Formula; Symmetry; System; Functional; Remark; Result; lab value
tetragonal NaInO2; I-42d; -; PBE; -; "density 4.28 g/cm³; energy above competing phases 110 meV/atom; cohesive energy 3.92 eV/atom"; -
CaRhF7; P-1; -; r2SCAN; the magnetic order is undecided; net moment 0.2 μB/atom; -
rhombohedral Ca2N; R-3m; -; PBE; -; volume 24 Å³/atom; volume 24.02 Å³/atom (298 K, diffraction)
tetragonal Mn2Fe2Co3Ni; P4/mmm; -; PBE; -; "density 7.98 g/cm³; energy above competing phases 28 meV/atom; cohesive energy 4.73 eV/atom; states at Fermi level 0.36 per eV per atom"; -
trigonal Gd4O5Se; P-3m1; -; r2SCAN; -; volume 16 Å³/atom; -
CsKO2; Pmn21; -; r2SCAN; -; "density 3.53 g/cm³; energy above competing phases 17 meV/atom; cohesive energy 2.95 eV/atom"; -
orthorhombic Cu2HgSI2; Cmc21; -; HSEsol; -; energy of formation -0.4 eV/atom; -
Y4Ge2BrCl3; Pm; -; HSEsol; -; volume 28 Å³/atom; -
orthorhombic AgHgTeI; Pmma; -; HSE06+D3; -; energy of formation -0.2 eV/atom; -
cubic SnI4; P-43m; -; HSE06; -; computed least direct gap 1.69 eV; SnI4 (Pa-3): optical gap 2.6 eV (film, UV-vis absorption)
tetragonal ScZrAsP; P4/mmm; -; r2SCAN; -; "shear modulus 75 GPa; Young's modulus 185 GPa"; -
Tl4SiS4; Cc; -; HSEsol; -; energy of formation -0.6 eV/atom; -
tetragonal Mg2TiPt3; P4/mmm; -; r2SCAN; -; energy of formation -0.9 eV/atom; -
monoclinic Rh2In11; Pm; -; r2SCAN; -; volume 25 Å³/atom; -
cubic ZrMnCoPt; F-43m; -; r2SCAN; -; net moment 1.5 μB/atom; -
SrOs2P2; I4/mmm; -; r2SCAN; -; volume 19 Å³/atom; -
hexagonal La5Pb3Br; P63/mcm; -; PBE; -; volume 33 Å³/atom; -
tetragonal U2PtC2; I4/mmm; -; r²SCAN+rVV10; -; computed band gap 0.0 eV; band gap 0 eV (tetragonal, a metal, no gap)
monoclinic BiMgO2Cl; P21/m; -; r²SCAN+rVV10; -; volume 18 Å³/atom; -
tetragonal NpGa6; P4bm; -; r2SCAN; -; "density 8.01 g/cm³; energy above competing phases 21 meV/atom; cohesive energy 3.32 eV/atom; states at Fermi level 0.18 per eV per atom"; -
hexagonal Co3Ni2Pt; P-62m; -; r2SCAN; -; energy of formation 0.0 eV/atom; -
Ir2BeSi; P4/mmm; -; r2SCAN; -; "density 14.73 g/cm³; cohesive energy 6.32 eV/atom; states at Fermi level 0.247 per eV per atom"; -
orthorhombic LuMgCo2Si4; Amm2; -; a learned potential, which relaxed it where DFT didn't; -; "volume, as a learned potential alone relaxes it 14.19 Å³ per atom; formation energy, as a learned potential alone relaxes it -0.499 eV per atom; energy above rivals, as a learned potential alone relaxes it 67 meV per atom"; -
trigonal NiCo2O3; P-3m1; transition: Néel; r²SCAN+U fit to orders, mean field; -; mean-field Néel temperature by the fit to orders 390 K; -
trigonal LiYP2Se6; P-31c; -; HSEsol; -; net moment 0.0 μB/atom; -
trigonal SrNb2O6; P-3c1; -; r2SCAN; -; net moment 0.0 μB/atom; -
monoclinic Tl3BSe3; P21/m; -; PBE; -; energy of formation -0.3 eV/atom; -
ReMn3H2; P-3m1; no spin; PBE; -; "shear modulus 180 GPa; Young's modulus 448 GPa"; -
monoclinic Na2ZrS3; C2/m; -; r2SCAN; -; "density 3.07 g/cm³; energy above competing phases -65 meV/atom; cohesive energy 4.50 eV/atom"; -
rhombohedral LiCaAlF6; R3; -; HSE06; -; computed band gap 9.8 eV; LiCaAlF6 (P-31c): band gap 12.65 eV (single crystal, synchrotron VUV reflection and luminescence excitation spectra)
Mn5Fe2O4S4; I-4m2; -; r2SCAN; -; net moment 0.3 μB/atom; -
orthorhombic BaTaO2N; Pmc21; -; r2SCAN; -; net moment 0.0 μB/atom; -